First-principles data

MACE-MPA-0 (machine-learned potential) run on tetragonal LiAg3 intermetallic [I4/mmm, tetragonal], (100)-oriented surface, 5.9 Å thick film finished: E_surf = 0.73 J/m²
GGA-PBE run on hexagonal niobium telluride Nb3Te4 [P63/m, hexagonal] finished: V/N = 26.5 A^3/atom; vs experiment: volume = 25.69 Å³/atom (diffraction)
r²SCAN run on bcc elemental tantalum finished: density of electronic states g(E) within roughly 0.4 eV on either side of the Fermi level = 1.239 states/eV per atom
CHGNet 0.3.0 (machine-learned potential) run on MnP-type NiSi [Pnma], (010) surface, 10.2 Å film finished: E_surf = 1.31 J/m²